Computed values

DFT-HSE06 gives Mg₂ZnS₂Te (P3m1) (on the lattice of Mg2SnS2Te) a calculated energy band gap of 0.45 eV.
In experiments on LaGaO3 (R-3c), the volume is 11.91 Å³/atom (diffraction). DFT-r2SCAN predicts that rhombohedral perovskite lanthanum gallium oxide has a mean atomic volume of 11.8 Å^3/atom.
TM gives ZrTaVMoS8 (Pmm2) a DOS near E_F (about ±0.4 eV) of 0.444 states/eV per atom, a spin polarization near the Fermi level of 27.40 % and a maximum atom-resolved spin moment of 0.885 Bohr magnetons.
MACE-MPA-0 (machine-learned potential) predicts that Ti4Ni3 (P6/mmm) has a C44 of 41.04 GPa, a VRH Poisson's ratio of 0.333, a longitudinal wave velocity of the polycrystalline aggregate of 5.942 km/s, an isotropic aggregate V_S of 2.973 km/s and an elastic-constant Debye temperature T_D of 413.9 K.
PET-MAD-S 1.6 (machine-learned potential) gives NaBa2O6At (Fm-3m) (-1.2% uniaxial strain along [001]) a mean atomic volume of 15.2 Å^3/atom.
DFT-PBEsol predicts that Al₂PAs (Pmn2₁) (+1.2% uniaxial strain along [010]) has a mean atomic volume of 21.8 Å^3/atom.
PET-MAD-S 1.6 (machine-learned potential) gives Sc₂AuAl (P4/mmm) (remark: without LO-TO splitting) a top zone-centre optical mode of 271 cm-1.
mBEEF predicts that AcAgTeO₆ (P312) has a mean atomic volume of 15.0 Å^3/atom.
DFT-PBEsol gives Mo2Ag2CuAl3 (P4mm) a C33 of 224.3 GPa, a C44 of 70.00 GPa and a VRH Poisson's ratio of 0.326.
EAM (force field) predicts that PtCu₃ (Pm-3m) (+1% biaxial strain in the (110) plane) has an energy relative to the unstrained structure of 1.873 meV/atom and an average in-plane stress (σ_xx + σ_yy)/2 (tensile > 0) of 2.491 GPa.
DFT-HSE06 gives Li₃AsO₄ (lithium orthoarsenate) (P-43n) (+3% biaxial strain in the (001) plane) a strong-absorption edge at α = 10 × 10⁴ cm⁻¹ of 6.748 eV, a reflectance at 589 nm of 5.806 %, a real part of the complex refractive index at 589 nm of 1.635, an extinction coefficient κ (λ = 589 nm) of 0.000, a real part of the complex refractive index at 193 nm of 1.982 and an extinction coefficient κ (λ = 193 nm) of 0.028.
PET-OMat-S (machine-learned potential) gives Mg₂ZrHfN₄ (P2/m) a lowest Γ-point phonon frequency excluding acoustic modes (imaginary reported as negative) of 102.5 cm-1.
DFT (LDA) predicts that SnSSe (Pbcm) has a ΔE_f of -0.23 eV/atom.
DFT-r2SCAN gives VIr7 (P-6m2) an incompressibility of 362 GPa.
DFT-r2SCAN gives MnIr4Ge6 (I-42m) (remark: not the ground state) a DOS near E_F (about ±0.4 eV) of 0.189 states/eV per atom, a spin polarization near the Fermi level of -8.41 %, a Voigt–Reuss–Hill shear modulus of 75.42 GPa, a Hill-averaged Young's modulus of 196.9 GPa, a C11 of 288.8 GPa and a C12 of 107.9 GPa.
MN15 gives HgCd₂Te₃ (Imm2) a calculated direct band gap of 1.639 eV.